Simulation summary

eta-TiNi3 (P63/mmc) / r²SCAN0 / isotropic shear modulus 114 GPa / E_iso 295 GPa / polycrystalline Poisson's ratio ν 0.287 / elastic tensor component C11 398 GPa / elastic tensor component C12 158 GPa / elastic tensor component C13 138 GPa
hexagonal WC (P-6m2) / revPBE / isotropic shear modulus 276 GPa / E_iso 666 GPa / polycrystalline Poisson's ratio ν 0.206 / elastic tensor component C11 686 GPa / elastic tensor component C12 224 GPa / elastic tensor component C13 166 GPa [experiment: shear modulus = 304 GPa (polycrystal, ultrasonic velocities to 14 GPa), Young's modulus = 700 GPa (hexagonal), Poisson's ratio = 0.22 (hexagonal), C11 = 720 GPa (single crystal), C12 = 254 GPa (single crystal, ultrasonic pulse-echo), C13 = 267 GPa (single crystal)]
Nb2CAs MAX phase / HSE06+D3 / isotropic shear modulus 158 GPa / E_iso 393 GPa / polycrystalline Poisson's ratio ν 0.239 / elastic tensor component C11 411 GPa / elastic tensor component C12 127 GPa / elastic tensor component C13 191 GPa
wolframite-type MgWO4 / rev-vdW-DF2 / isotropic shear modulus 65.3 GPa / E_iso 170 GPa / polycrystalline Poisson's ratio ν 0.300 / elastic tensor component C11 216 GPa / elastic tensor component C12 97.8 GPa / elastic tensor component C13 98.0 GPa
rock-salt NbC (Fm-3m) / AM05 / isotropic shear modulus 219 GPa / E_iso 537 GPa / polycrystalline Poisson's ratio ν 0.224 / elastic tensor component C11 727 GPa / elastic tensor component C12 123 GPa / elastic tensor component C13 123 GPa [experiment: shear modulus = 200 GPa (cubic, 293 K), Young's modulus = 580 GPa, Poisson's ratio = 0.229, C11 = 620 GPa (rock salt, single crystal), C12 = 200 GPa (rock salt, single crystal)]
ferroelectric NaNO2 / r2SCAN / isotropic shear modulus 13.0 GPa / E_iso 34.1 GPa / polycrystalline Poisson's ratio ν 0.313 / elastic tensor component C11 37.2 GPa / elastic tensor component C12 24.7 GPa / elastic tensor component C13 11.6 GPa
YB6 (Pm-3m) / HSEsol / isotropic shear modulus 82.7 GPa / E_iso 216 GPa / polycrystalline Poisson's ratio ν 0.305 / elastic tensor component C11 496 GPa / elastic tensor component C12 28.9 GPa / elastic tensor component C13 28.9 GPa [experiment: Young's modulus = 383 GPa]
Mo (Im-3m) / r²SCAN+D4 / isotropic shear modulus 129 GPa / E_iso 336 GPa / polycrystalline Poisson's ratio ν 0.299 / elastic tensor component C11 503 GPa / elastic tensor component C12 166 GPa / elastic tensor component C13 166 GPa [experiment: shear modulus = 120 GPa (polycrystal, arc-cast), Young's modulus = 331 GPa (wire), Poisson's ratio = 0.32 (isotropic), C11 = 450 GPa (bcc), C12 = 172.4 GPa (single crystal, 298 K, adiabatic)]
alunite (KAl3(SO4)2(OH)6) / vdW-DF2 / isotropic shear modulus 47.7 GPa / E_iso 114 GPa / polycrystalline Poisson's ratio ν 0.189 / elastic tensor component C11 170 GPa / elastic tensor component C12 44.6 GPa / elastic tensor component C13 26.5 GPa
Be4B (P4/nmm) / vdW-DF2 / isotropic shear modulus 150 GPa / E_iso 330 GPa / polycrystalline Poisson's ratio ν 0.105 / elastic tensor component C11 370 GPa / elastic tensor component C12 -13.7 GPa / elastic tensor component C13 57.2 GPa [experiment: shear modulus = 135 GPa (ceramic, contains BeO and BeB2 impurities and some porosity), Poisson's ratio = 0.094 (ceramic, 1.5% voids)]
L12 Cu3Au (Pm-3m) / HSE06+D3 / isotropic shear modulus 57.0 GPa / E_iso 154 GPa / polycrystalline Poisson's ratio ν 0.348 / elastic tensor component C11 205 GPa / elastic tensor component C12 149 GPa / elastic tensor component C13 149 GPa [experiment: C11 = 190.7 GPa (single crystal), C12 = 138.3 GPa (single crystal); Cu3Au (fcc, Fm-3m): Young's modulus = 114.74 GPa (polycrystal)]
Th3P4-type La3S4 / r2SCAN / isotropic shear modulus 26.3 GPa / E_iso 70.9 GPa / polycrystalline Poisson's ratio ν 0.350 / elastic tensor component C12 63.3 GPa / elastic tensor component C13 63.3 GPa / elastic tensor component C44 28.3 GPa